DFT results

HfO2 (Pmn21), +3.38% shear strain between [100] and [010]
functional: evGW0@PBEsol
calculated lowest direct bandgap: 6.105 eV
measured: unstrained HfO2 (monoclinic, P21/c): smallest direct gap = 5.61 eV (powder, 300 K, diffuse reflectance)

Al4P3Sb (Amm2), -2.4% uniaxial strain along [100]
functional: B3PW91
calculated lowest direct bandgap: 1.356 eV

ScTl2InCl6 (scandium thallium indium chloride) (R3)
functional: LDA
calculated lowest direct bandgap: 2.600 eV

CaSe3 (calcium selenide) (Pc)
functional: rev-vdW-DF2
remark: doubtful: the gap is so narrow that the bands may be crossed or inverted
calculated lowest direct bandgap: 0.233 eV

zinc-blende BP (F-43m), +4.5% shear strain between [001] and [110]
functional: PBEsol
calculated lowest direct bandgap: 2.762 eV
measured: BP (F-43m): smallest direct gap = 4.25 eV (film, photo- and electroreflectance)

Rb2SrSnTe4 (I-42m)
functional: HSE12s
calculated lowest direct bandgap: 1.997 eV

GeO8SiSn2 (Cmm2), at the lattice parameters of HfSn2SiO8
functional: HSE06
calculated lowest direct bandgap: 2.551 eV

AuCl2HNa4 (P2/m)
functional: r²SCAN0
calculated lowest direct bandgap: 3.670 eV

KLiBeTe2 (potassium lithium beryllium telluride) (P3m1)
functional: SCAN0
calculated lowest direct bandgap: 3.302 eV

AuCuIn2O4 (gold copper indium oxide) (P-6m2)
functional: WC
remark: doubtful: the gap is so narrow that the bands may be crossed or inverted
calculated lowest direct bandgap: 0.626 eV

GaAl2As3 (gallium aluminum arsenide) (I-4m2), +2% uniaxial strain parallel to [001]
functional: PBE0
calculated lowest direct bandgap: 2.736 eV

RbKZn2P2 (rubidium potassium zinc phosphide) (P-3m1)
functional: M06-SX
calculated lowest direct bandgap: 1.394 eV